| compound | symmetry | system | method | remark | result | experiment |
|---|---|---|---|---|---|---|
| Mo3Co4Ni5 | P4/mmm | - | DFT-r2SCAN | - | cell parameter a 3.556 angstrom; unit-cell parameter c 10.89 angstrom; crystallographic density Dx 9.853 g/cm^3; average nearest-neighbor distance ⟨dNN⟩ 2.505 angstrom; minimum first-shell distance around Ni 2.515 angstrom; longest center-to-vertex distance in the Ni coordination polyhedron 2.596 angstrom | - |
| Pd3Au8 | #12 | - | DFT-r2SCAN | - | heat of formation -0.10 eV atom⁻¹ | - |
| Sc4IrAg2Zn | R-3m | at 12 GPa | r²SCAN+SOC | - | electronic density of states near the Fermi level (within about 0.2 eV) 0.609 states/eV per atom | - |
| CsRb3Pd2H8 | P-4 | at 1 GPa | MACE-MPA-0 (machine-learned potential) | - | V/N 21.0 A^3/atom | - |
| Ba2PbUO6 | #225 | - | DFT-PBEsol | - | calculated E_gap 1.09 eV | - |
| Cs3NbO4 | I-42m | on the lattice of Rb3NbO4 | DFT-HSE06 | - | calculated min. direct gap 5.110 eV | - |
| Sc2PAs | P63/mmc | - | SCAN | - | V/N 19.9 A^3/atom | - |
| Mg2Ga2S5 | #164 | ε_biax = -1% in the (0001) plane | r²SCAN+D3(BJ) | - | strain energy 2.125 meV/atom; avg. in-plane stress (+ = tension) -1.641 GPa | - |
| AuCuZn2 | Pmmn | -0.8% biaxial strain in the (001) plane | vdW-DF3-opt1 | - | V/N 13.9 A^3/atom | unstrained AuCuZn2 (Fm-3m): volume 14.38 Å³/atom (diffraction) |
| NiAgGa4 | #123 | -3% [001] uniaxial strain | PBEsol+DMFT | - | largest lasting magnetic moment of any d shell in the paramagnetic regime 0.005 μB; largest instantaneous d-shell magnetic moment 0.971 μB; quasi-particle mass in units of the bare band mass 1.047 | - |
| V2Ni12Si7 | #147 | - | MACE-MPA-0 (machine-learned potential) | - | Hill shear modulus 43.45 GPa; VRH Young's modulus 119.5 GPa; second-order elastic constant C11 270.6 GPa; second-order elastic constant C12 106.6 GPa; second-order elastic constant C13 170.7 GPa; second-order elastic constant C33 159.4 GPa | - |
| C10H14O4Pt | #2 | - | DFT-HSE06 | - | calculated min. direct gap 3.657 eV | - |
| Ga4C3 | R-3m | - | SevenNet-0 (machine-learned potential) | - | Hill shear modulus 68.32 GPa; VRH Young's modulus 179.2 GPa; second-order elastic constant C11 259.2 GPa; second-order elastic constant C12 127.7 GPa; second-order elastic constant C13 93.65 GPa; second-order elastic constant C33 275.3 GPa | - |
| Ga3PAs2 | #71 | keeping the In3PAs2 lattice | r²SCAN-L | - | electronic density of states near the Fermi level (within about 0.2 eV) 0.647 states/eV per atom | - |
| Cd3Zn3SeTe5 | #10 | - | DFT-HSE06 | - | electronic density of states near the Fermi level (within about 0.4 eV) 0.181 states/eV per atom | - |
| SrMgCoGa2 | P4/mmm | spins alternating (001) planes | DFT-r2SCAN | - | net spin moment 0.00 μ_B/atom | - |
| Ag2HgGeS2Se2 | #42 | - | DFT-r2SCAN | doubtful: the gap is so narrow that the bands may be inverted | average electron effective mass 0.05 m₀ | - |
| Cd4SnSe5 | #82 | - | DFT-HSE06 | - | calculated E_gap 1.88 eV | - |
| SnGe5Se5Te | #156 | - | DFT-r2SCAN | - | average electron effective mass 0.26 m₀ | - |
| MnCo2Al | Fm-3m | +1.5% biaxial strain in the (001) plane, other dimensions held | DFT (LDA) | - | electronic density of states near the Fermi level (within about 0.2 eV) 0.576 states/eV per atom; average Fermi velocity 1.467 10⁵ m/s; near-EF spin polarization 82.49 %; maximum spin magnetic moment on a single atom 2.508 μB; magnetocrystalline anisotropy energy (MAE, easy axis positive) -0.016 meV/atom; MAE per unit volume (positive for easy-axis anisotropy) -0.228 MJ/m³ | - |
| VWTa2C4 | #166 | - | DFT-r2SCAN | - | crystallographic density Dx 12.80 g/cm^3; average nearest-neighbor distance ⟨dNN⟩ 2.173 angstrom; cell parameter a 3.104 angstrom; unit-cell parameter c 30.07 angstrom; average distance from the Ta site to its 6 nearest neighbors 2.205 angstrom | - |
| Co2In3 | #164 | - | DFT-PBEsol | - | V/N 17.1 A^3/atom | - |
| Ba4TiRu3O12 | #166 | at 2.5 GPa | MS1 | doubtful: the average over energy may be far from the value at the Fermi level itself, and can even change the other way | electronic density of states near the Fermi level (within about 0.4 eV) 0.302 states/eV per atom; near-EF spin polarization -42.85 % | - |
| Pd2SSe | P-4m2 | - | SevenNet-0 (machine-learned potential) | - | V/N 21.1 A^3/atom | - |